Calculated properties

| compound | symmetry | case | functional | remark | calculated energy gap [eV] | expt. |
|---|---|---|---|---|---|---|
| InGa2Al2P5 | Cm, No. 8 | (010) facet, 3.9 Å thick layer | HISS | - | 3.03 | - |
| NiAgCuAl4 | Pm | - | HSE | - | 0.00 | - |
| Cu4In2SnBi | Pmm2, No. 25 | - | r²SCAN | - | 0.00 | - |
| K3Mg2ZnAs3O12 | C2, No. 5 | - | DD-RSH-CAM | - | 8.58 | - |
| Ca4ZrPd5 | - | (110)-cut slab, ~10 Å slab cut parallel to {110} of the cubic parent structure, with La occupying the outermost Ca sites | SG4 | - | 0.00 | - |
| MnIrCl6 | C2, No. 5 | freestanding sheet, 1L | LDA | doubtful: the gap is so narrow that the bands may be crossed or inverted | 0.08 | - |
| MoMnAs | - | (110)-cut slab, thickness t ≈ 8 Å (ordered-cell indices), Fe substitution at the outermost Mn sites | GGA-PBEsol | - | 0.00 | - |
| Sr2LaAg6 | P6/mmm, No. 191 | (10-10) facet, 21.3 Å thick layer | GGA-PBEsol | - | 0.00 | - |
| Li4Sr4AsP3 | Pm, No. 6 | - | B3LYP | - | 2.34 | - |
| Au2SbTe | R-3m, No. 166 | (11-20) facet, 8.1 Å thick layer | LDA | - | 0.00 | - |
| LaHfNbN3 | P21/m, No. 11 | - | HSE | - | 0.00 | - |
| CoIrPt4Al8 | C2/m, No. 12 | - | optPBE-vdW | - | 0.00 | - |
| Fe2NiAs | I-4, No. 82 | - | HSE | - | 0.00 | - |
| AuO | I41/a, No. 88 | (110) facet, 7.2 Å thick layer | HSE | - | 0.33 | - |
| AlSb | P42/mnm, No. 136 | (100) facet, 11.2 Å thick layer | HISS+SOC | - | 0.71 | bulk AlSb (F-43m): band gap 1.68 eV (27 K) |
| BiTaO4 | Cm, No. 8 | (010) facet, 3.9 Å thick layer | HSE | - | 4.62 | bulk BiTaO4 (P-1): band gap 3.06 eV (powder, UV-vis diffuse reflectance) |
| Fe4IrAl5 | - | (110)-cut slab, thickness ≈ 8 Å, In substituted for the outermost Al | HSE12 | - | 0.00 | - |
| Ta5Mo3 | C2/m, No. 12 | (010) facet, 8.0 Å thick layer | HISS | - | 0.00 | - |
| Sc4Au3In | R-3m, No. 166 | (11-20) facet, 12.0 Å thick layer | r²SCAN | - | 0.00 | - |
| SrCuCo2F8 | Cmmm, No. 65 | (010) facet, 7.2 Å thick layer | HSE | - | 2.15 | - |
| Mg2CdS2Se | Cmc21, No. 36 | (100) facet, 6.2 Å thick layer | HISS | - | 4.11 | - |
| AlGaP2Te4Se4 | P1, No. 1 | - | WC | doubtful: it relaxed to a cell whose proportions differ from the given one's by over 8% | 0.36 | - |
| Ga2SiTe | I-42d, No. 122 | - | r²SCAN | - | 1.10 | - |
| ScZrIrAg | F-43m | (110) surface, 7.0 Å film | HSE | - | 0.00 | - |
| OsTe2 | Pnnm, No. 58 | (100) facet, 15.8 Å thick layer | HISS | - | 0.00 | - |
| AgCl | P42/mnm, No. 136 | (100) facet, 7.1 Å thick layer | PBEsol+D3(BJ) | - | 1.48 | bulk AgCl (Fm-3m): band gap 3.0 eV |
| Tl2TeCl2Br4 | C2/m, No. 12 | (110) facet, 11.9 Å thick layer | HSE | - | 3.08 | - |
| HfTa2Nb2C5 | C2/m, No. 12 | (010) facet, 9.0 Å thick layer | HSE | - | 0.00 | - |
| Sr2Sb | I4/mmm, No. 139 | (100) facet, 4.9 Å thick layer | HSE03 | - | 0.24 | - |
| Au5Ag6Ga | - | (001)-cut slab, thickness ≈ 12 Å, indexed as {110} in the underlying tetragonal cell, In substituted for the outermost Ag | HSE | - | 0.00 | - |
| NbRhAu | I4mm, No. 107 | (110) facet, 11.9 Å thick layer | WC | - | 0.00 | - |
| PbF3 | - | (001)-cut slab, thickness ≈ 9 Å, Cl substituted for the outermost F | HSE | - | 3.33 | - |